| compound | space group | system | method | remark | result | measured |
|---|---|---|---|---|---|---|
| BaYNO | P4/mmm | - | DFT (PBEsol) | - | mean atomic volume 17.6 Å3/atom | - |
| Cd₂GeSe₄ | I-42m | +2.4% (001) biaxial strain | DFT (PBEsol) | - | lowest zone-center optical phonon frequency (negative if imaginary) 50.24 cm-1; average high-frequency dielectric constant 7.212; mean long-wavelength refractive index 2.685 | - |
| KNa₃Cu₂As₂ | Pm | - | r²SCAN+D3(BJ) | doubtful | directionally averaged hole effective mass (harmonic mean) 0.544 m_e | - |
| BaFeZnF₆ | P312 | - | DFT (PBEsol) | - | maximum site-projected spin moment 3.518 μ_B | - |
| SrSiAsP | I2₁2₁2₁ | - | AFQMC | - | cohesive energy (E_coh) 3.966 eV/atom | - |
| GaNbO4 | C2/m | +3% biaxial strain in the (010) plane | r2SCAN meta-GGA | - | calculated smallest valence-to-conduction band gap at the same k-point 4.358 eV | - |
| BeZnS₂ | Pmc2₁ | - | DFT (PBEsol) | - | polycrystalline shear wave velocity 3.652 km s⁻¹; Debye temperature derived from elastic moduli 475.0 K | - |
| Sr₂AsPS₆ | R3 | - | HSE06+D3(BJ) | - | heat of formation -1.21 eV/atom | - |
| Hf₂Mo₂CN₂ | Imm2 | constrained to the Hf₂Nb₂CN₂ lattice | HISS | - | near-Fermi-level density of states (DOS, window half-width ≈ 0.2 eV) 0.325 states/eV per atom | - |
| LiRbS | P4₂/mmc | - | PET-OMAD-S (machine-learned potential) | - | mean atomic volume 29.3 Å3/atom | LiRbS (P4/nmm): volume 23.67 Å³/atom (diffraction) |
| Bi₃AsSe₆ | R3m | - | HISS | - | calculated smallest valence-to-conduction band gap at the same k-point 0.678 eV | - |
| BaZnGe₃ | I4mm | - | DFT (PBEsol) | - | near-Fermi-level density of states (DOS, window half-width ≈ 0.2 eV) 0.302 states/eV per atom; orientationally averaged unscreened plasma frequency 5.999 eV; ab-plane unscreened plasma frequency 7.172 eV; ⟨ρλ⟩ (orientational average) 14.34 10⁻¹⁶ Ω m²; in-plane ρλ product 10.32 10⁻¹⁶ Ω m² | - |
| Cd₄SeTe₃ | Pmm2 | - | r2SCAN meta-GGA | - | calculated bandgap 0.98 eV | - |
| PtBiTe | Pmn2₁ | - | BLYP | - | near-Fermi-level density of states (DOS, window half-width ≈ 0.2 eV) 0.555 states/eV per atom | - |
| MgCu2Al3 | P4/mmm | - | DFT (PBEsol) | - | near-Fermi-level density of states (DOS, window half-width ≈ 0.2 eV) 0.301 states/eV per atom; GH 52.96 GPa; Young's modulus (Voigt–Reuss–Hill average) 133.3 GPa; elastic stiffness constant C11 167.4 GPa; elastic stiffness constant C12 41.32 GPa; elastic stiffness constant C13 64.69 GPa | - |
| LaRu₂SiAs | I4mm | +0.5% (001) biaxial strain | r2SCAN meta-GGA | - | unit-cell edge length a 4.243 angstrom; c lattice constant 10.16 angstrom; crystallographic density Dx 8.063 g/cm3; mean nearest-neighbor separation 2.571 angstrom; minimum first-shell distance around Si 2.374 angstrom; maximum distance from Si to its first-shell neighbors 2.374 angstrom | - |
| lead(IV) sulfide | Pnnm | - | rVV10 | - | mean atomic volume 28.7 Å3/atom | - |
| SrLuSb | I4/mmm | - | MACE-MPA-0 (machine-learned potential) | without LO-TO splitting | highest Γ-point phonon frequency 111 cm-1 | - |
| InB₃N₄ | Cm | - | HISS | - | mean atomic volume 8.5 Å3/atom | - |
| WCu₃ | P6₃/mmc | - | DFT-LDA | - | near-Fermi-level density of states (DOS, window half-width ≈ 0.2 eV) 0.672 states/eV per atom | - |
| InPO₂ | R-3m | - | r2SCAN meta-GGA | - | crystallographic density Dx 5.317 g/cm3; mean nearest-neighbor separation 2.018 angstrom; unit-cell edge length a 3.220 angstrom; c lattice constant 18.56 angstrom; ⟨dNN⟩ (P site, 2-fold coordination) 1.966 angstrom | - |
| Si₂SSe₃ | C2 | - | PET-OMat-S (machine-learned potential) | without LO-TO splitting | highest Γ-point phonon frequency 483 cm-1 | - |
| Sr₂ScO₃Cl | P4/nmm | -3% uniaxial deformation along [110] | DFT (PBEsol) | without LO-TO splitting | highest Γ-point phonon frequency 643 cm-1 | - |
| BaCuIn | P-6m2 | - | HSE06 hybrid DFT | - | elastic stiffness constant C13 22.55 GPa; elastic stiffness constant C33 37.81 GPa; elastic stiffness constant C44 16.59 GPa; Hill-averaged Poisson ratio 0.342; polycrystalline P-wave velocity 2.891 km s⁻¹; polycrystalline shear wave velocity 1.415 km s⁻¹ | - |